Crystal  Symmetry  Case  Theory  Remark  Result  observed
trigonal Al1 B3 N4  P3m1  (11-20) face, 5.4 Å thick  revPBE+D3(BJ)  -  electron affinity 2.9 eV  -
LiMgPdSn-type MnFeCoSi  -  -  DFT (PBE)  -  mean density of states in a window of roughly ±0.4 eV centred on EF 0.618 states/eV per atom; spin polarization near the Fermi level 84.23 %; highest spin magnetic moment among all atomic sites 2.635 μ_B  ordered moment = 2.22 μB (polycrystal, for Mn, 295 K, XMCD sum rules)
orthorhombic Al2 Ga1  Immm  (001) face, 17.4 Å thick  DFT (PBE)  -  mean density of states in a window of roughly ±0.2 eV centred on EF 0.463 states/eV per atom  -
tetragonal Ge1 Si2 Sn1  P4/mmm  (110) face, 10.9 Å thick  DFT (PBEsol)  -  calculated bandgap energy 0.0 eV  -
monoclinic Mo1 Nb1 Se4  Cm  nanosheet, thickness of 2 layers  PBE+D3(BJ)  -  ⟨dNN⟩ 2.546 Å; height difference Δz between the highest and lowest atoms 9.643 Å; mean interlayer spacing ⟨d⟩ 6.220 Å  -
W3S4Se2  Cm  sheet, 1 layer  rev-vdW-DF2  -  enthalpy of formation -0.8 eV per atom  -
1T-HfSe2  P-3m1  N-on-Se substitution (N(Se)), substitution level 1/18  PET-OMAD-S (machine-learned potential)  doubtful: it includes the strain energy of another functional's geometry  substitution energy 0.2 eV  -
tetragonal Al1 La1 O3  I4/mcm  neutral Al antisite on the La site (Al(La)), cell size N_atoms = 40  DFT (PBE)  -  calculated largest energy gap near the Fermi level 3.923 eV; calculated energy separation between the highest filled and lowest empty states 3.923 eV  undoped Al1 La1 O3 (amorphous): band gap = 5.6 eV
ZrTi3N4  C2/m  (010) surface, 6.1 Å film  DFT-LDA  -  work function φ 3.5 eV  -
GeSi3  P1  -  HSE06 hybrid DFT  -  calculated largest energy gap near the Fermi level 1.182 eV; calculated energy separation between the highest filled and lowest empty states 1.182 eV  -
WSeTe  P63mc  sheet, 2 layers  r2SCAN meta-GGA  doubtful  valence band maximum below the vacuum level 5.5 eV  -
cubic Al4 As3 P1  P-43m  Pb-on-Al substitution (Pb(Al)), substitution level 1/16  PET-OMat-S (machine-learned potential)  -  substitution energy 1.9 eV  -